DFT results

crystal & space group & system & method & remark & energy of formation [eV per atom] & expt. \\
\hline
SrZrO3 & P4/mbm & - & vdW-DF-C09 & - & -3.63 & SrZrO3 (Pnma): formation enthalpy = -1767.3 kJ/mol (298 K) \\
AuCu2Cl3 & Cmc21 & - & SevenNet-0 (machine-learned potential) & doubtful: it relaxed to a cell whose proportions differ from the given one's by over 8% & -0.32 & - \\
Y2MnCoPb2 & P-4m2 & - & MACE-MPA-0 (machine-learned potential) & - & -0.17 & - \\
Sb₂Sr₂CaFe₂O₈ & I4/mmm & - & optB88-vdW & doubtful: it includes the strain energy of another functional's geometry & -2.13 & - \\
potassium tetrafluoroaluminate (KAlF₄) & I-4m2 & - & DFT-PBE & - & -3.26 & - \\
γ-Si3N4 & Fd-3m & - & MS2 & - & -1.06 & formation enthalpy = -776 kJ/mol (powder, oxide melt drop solution calorimetry) \\
Mn₂Ni₄MgGa & R-3m & - & MACE-MPA-0 (machine-learned potential) & - & -0.21 & - \\
PtPdTe4 & P2/m & - & DFT-PBEsol & - & -0.39 & - \\
ordered Si₀.₁₂₅Ge₀.₈₇₅ & P-43m & - & revTPSS & - & 0.00 & - \\
gallium nitride (GaN) & - & 2D form & DFT-PBE & - & -0.11 & - \\
Mn₂Ni₂Ta₂O₉ & P-3c1 & - & PBE+U & - & -2.44 & - \\
manganese telluride (MnTe) & Cmcm & - & DFT-PBE & doubtful: it includes the strain energy of another functional's geometry & -0.07 & MnTe (NiAs type, P63/mmc): formation enthalpy = -111.3 kJ/mol, or -0.5768 eV/atom \\
InCu₇O₄ & C2/m & - & PBE+D4 & doubtful: it includes the strain energy of another functional's geometry & -0.33 & - \\
NbW & I41/amd & - & PET-OMat-S (machine-learned potential) & - & -0.02 & - \\
KAgN₂O₄ & Cm & - & DFT-PBE & - & -0.55 & - \\
Co₄FePt₃ & I4/mmm & - & PET-OMat-S (machine-learned potential) & - & -0.09 & - \\